Computed values

With HSE06, we obtain for wulfenite (MoPbO4) a calculated E_g of 3.6 eV.
Calculations on Ta2Ca2O7 (C2/m) with G0W0 with spin-orbit coupling yield a calculated E_g of 7.1 eV.
With r2SCAN, we obtain for PtNi15Ge4 (P4/mmm) a calculated E_g of 0.0 eV.
Calculations on GaZnAsS (R3m) with G0W0 with spin-orbit coupling yield a calculated E_g of 2.0 eV.
With r2SCAN+rVV10, we obtain for KTa2Te4 (Pmm2) (remark: without spin-orbit coupling) a calculated E_g of 0.1 eV.
Calculations on Na2GeO3 (Cmc2_1) with r2SCAN yield a calculated E_g of 3.8 eV.
With an optimally tuned hybrid with spin-orbit coupling, we obtain for TiW2O8 (C2/c) a calculated E_g of 4.1 eV.
With DD-RSH-CAM with spin-orbit coupling, we obtain for CsSbTeO6 (Imma) a calculated E_g of 4.4 eV.
With an optimally tuned hybrid with spin-orbit coupling, we obtain for Zn3Rb2O4 (C2/c) a calculated E_g of 4.0 eV.
Calculations on CdLuCsTe3 (Cmcm) with HSE06 yield a calculated E_g of 2.2 eV.
With r2SCAN, we obtain for PtSi (P2_13) a calculated E_g of 0.0 eV. Measurements on PtSi (phase not stated) find a band gap of 0 eV (metallic, no gap).
Calculations on Y4Sb3Te (Pmmm) with r2SCAN+rVV10 yield a calculated E_g of 0.0 eV.
Calculations on orthorhombic HfCaO3 (Pnma) with G0W0 with spin-orbit coupling yield a calculated E_g of 6.8 eV.
With HSE06, we obtain for PrLuO3 (Pnma) (remark: 4f levels left out) a calculated E_g of 6.2 eV.
Calculations on MgAs2 (I4_122) with r2SCAN+rVV10 yield a calculated E_g of 1.1 eV.
Calculations on Ga2SiTe (P-4m2) with HSE06 yield a calculated E_g of 0.9 eV.
Calculations on ScY2N3 (P-3m1) with DD-r2SCANH with spin-orbit coupling yield a calculated E_g of 1.0 eV.
Calculations on Sr2InTaO6 (P21/c) with HSE06 yield a calculated E_g of 5.9 eV. Experiment gives Sr2InTaO6 (P21/c) a band gap of 3.84 eV (powder, diffuse reflectance).
Calculations on LiAlC2N4 (Pbcn) with HSE06 yield a calculated E_g of 4.8 eV.
Calculations on GaP3O9 (Cc) with r2SCAN yield a calculated E_g of 6.0 eV.
Calculations on NdSb (P4/mmm) (non-spin-polarized) with r2SCAN (remark: 4f levels left out) yield a calculated E_g of 0.0 eV.
With HSE06, we obtain for AgGaSeS (Cc) a calculated E_g of 1.8 eV. Experiment gives AgGaSeS (alloy, I-42d) a band gap of 2.33 eV (nanostructure, UV-vis absorption edge extrapolation).
With HSE06+D3, we obtain for ordered ZnSe0.8S0.2 (R3m) a calculated E_g of 2.5 eV. As measured, ZnSe0.8S0.2 (P63mc) has a band gap of 2.84 eV (nanostructure, UV-vis absorption edge).
With r2SCAN, we obtain for AlCo3Lu2 (R-3m) (non-spin-polarized) a calculated E_g of 0.0 eV.